DFT results

Formula; Space group; Case; Functional; Remark; Result; experiment
HfW2GeO8; Immm; -; SevenNet-l3i5 (machine-learned potential); doubtful: it relaxed to a cell whose proportions differ from the given one's by over 8%; cell volume per atom 11.8 Å³ per atom; -
Ti3Co3GeSi2; P-6; -; DFT (PBEsol); -; "a 6.012 Å; lattice parameter c 3.667 Å; crystal density 6.499 g/cc; mean NN distance 2.394 Å; mean bond length at the Co site for 12-fold coordination 2.610 Å"; -
ScCdInO4; R3m; -; DFT (PBEsol); doubtful: it includes the strain energy of another functional's geometry; enthalpy of formation -2.12 eV per atom; -
Nb2Ti2CN3; I4/mmm; -; DFT (PBEsol); -; "electronic density of states near the Fermi level (within about 0.4 eV) 0.399 states/eV per atom; excess enthalpy over a mechanical mixture of P4/mmm NbTiN2 and P4/mmm NbTiC2 -8.471 meV per atom"; -
wurtzite GaP; P63mc; -; MACE-MPA-0 (machine-learned potential); -; cell volume per atom 21.0 Å³ per atom; GaP (F-43m): volume = 20.24 Å³/atom (diffraction)
MgZnSiO4; Imma; -; DFT (PBEsol); -; "crystal density 4.510 g/cc; mean NN distance 1.785 Å; a 5.705 Å; length of lattice vector b 5.785 Å; lattice parameter c 8.111 Å; mean bond length at the Si site for 4-fold coordination 1.668 Å"; -
sudovikovite (PtSe2); -; neutral Se self-interstitial, +1.6% biaxial strain in the (0001) plane, 27-atom supercell; DFT (PBE); -; electronic density of states near the Fermi level (within about 0.4 eV) 0.382 states/eV per atom; -
Ga2SeS; P3m1; neutral Ga monovacancy (site 8 of 8), 48-atom supercell, referenced to the pure elements; PBE+D3(BJ); -; defect formation enthalpy ΔH_f 3.07 eV; -
HfZrSi2O8; I-4m2; Al replacing Si (site 2 of 2), site fraction 1/6; PBEsol+U; doubtful; "total magnetic moment per cell 0.480 Bohr magnetons; maximum local spin moment 0.058 Bohr magnetons"; -
W3MoSi8; P2/m; -; DFT-LDA; -; enthalpy of formation -0.46 eV per atom; -
CoMg4O5; Immm; -; MACE-MPA-0 (machine-learned potential); -; compression modulus 148 GPa; -
Co3NiSi8; Pmmm; Fe replacing Co (site 1 of 2), site fraction 1/6; DFT (PBE); -; energy of substitution 0.53 eV; -
Li2MnN2; P-3m1; neutral N monovacancy, simulation box of 45 atoms; r2SCAN meta-GGA; -; "average outward relaxation of the first-neighbor shell around the defect 0.046 Å; largest host-atom relaxation distance 0.062 Å"; -
LaOH; P4/nmm; As replacing O, site fraction 1/8; DFT (PBE); doubtful; "total magnetic moment per cell 0.500 Bohr magnetons; maximum local spin moment 0.139 Bohr magnetons"; -
W3MoSe5Te3; P3m1; -; DFT-LDA; -; "theoretical width of the largest electronic gap close to E_F 0.612 eV; theoretical electronic gap between occupied and empty levels 0.612 eV"; -
Ba2SnTiO6; Fm-3m; Ni replacing Ti, site fraction 1/4; DFT (PBEsol); -; "a 8.088 Å; doped-site bond distance d_avg, averaged over the 6 nearest neighbours 1.940 Å; ΔV/V (per-atom volumes) -1.032 %"; -